Computed values

Experiment gives Be2SiO4 (R-3) a band gap of 8.5 eV (single crystal, 300 K, estimate from VUV reflection and luminescence excitation spectra). Calculations on Be2SiO4 in Cmmm, orthorhombic with hybrid DFT (HSE06) yield a calculated min. direct gap of 9.52 eV. With hybrid DFT (HSE06), we obtain for Cs2PdSb2 in I4/m a calculated min. direct gap of 1.19 eV. Calculations on NaScS2 in R-3m, rhombohedral with r²SCAN+rVV10 yield a calculated min. direct gap of 2.81 eV. Calculations on Rb2NaRhF6 in Fm-3m, cubic with hybrid DFT (HSE06) yield a calculated min. direct gap of 4.52 eV. With DFT (PBE), we obtain for Cr5F14 in P4/m, tetragonal a calculated min. direct gap of 0.92 eV. With hybrid DFT (HSE06), we obtain for LiScSe2 in I-42d a calculated min. direct gap of 3.64 eV. With r²SCAN+U, we obtain for MnSn2F6 in P2_1/c, monoclinic a calculated min. direct gap of 3.44 eV. Calculations on Y4Th3O12 in P-1 with DFT (r2SCAN) yield a calculated min. direct gap of 4.25 eV. With r²SCAN+rVV10, we obtain for K2BiF5 in Pnma, orthorhombic a calculated min. direct gap of 4.88 eV. Calculations on Ag3VO4 in R3c, rhombohedral with hybrid DFT (HSE06) yield a calculated min. direct gap of 2.53 eV. Experimentally, Li2MgGeO4 (orthorhombic Pmn2_1, Pmn21) has a band gap of 5.47 eV (powder, 300 K, diffuse reflectance spectroscopy). Calculations on Li2MgGeO4 in I-4m2, tetragonal with DFT (r2SCAN) yield a calculated min. direct gap of 4.12 eV. With hybrid DFT (HSE06), we obtain for NaLu2NbO6 in Pnnm, orthorhombic a calculated min. direct gap of 5.00 eV and a theoretical density of 6.97 g/cm³.